We ran rVV10 on Ba$_3$Tb$_2$P$_4$S$_{16}$ (Pbcn) and found that its lattice constant a is 19.236 Å, its lattice constant b is 10.314 Å and its lattice constant c is 12.717 Å. In experiments on it, a = 19.113, b = 10.261, c = 12.616 Å (293 K, diffraction, on the paper's own axes).
When Na7Co2O6 (C2/c) is calculated with optB86b-vdW, the lattice constant a is 14.717 Å, the lattice constant b is 5.723 Å, the lattice constant c is 10.513 Å and the cell angle β is 105.55 degrees.